Ca5Al2Sb6 (Pbam): theory against experiment

Transverse speed of sound. Calculations give 2.52 km/s with r2SCAN+rVV10. Experiment gives 2.4 km/s (polycrystal, 300 K, ultrasonic).

Shear modulus. Calculations give 26 GPa with r2SCAN and 28 GPa with r2SCAN+rVV10. Measurements give 24.8 GPa (speed of sound).

Density. Calculations give 4.59 g/cm³ with HSE06+D3, 4.29 g/cm³ with r2SCAN, 4.29 g/cm³ with HSE06 and 4.35 g/cm³ with r2SCAN+rVV10. Experiment gives 4.31 g/cm³ (theoretical density from unit cell) and 4.26 g/cm³ (Ca5Ga2As6 type, single crystal, directly measured density, not X-ray).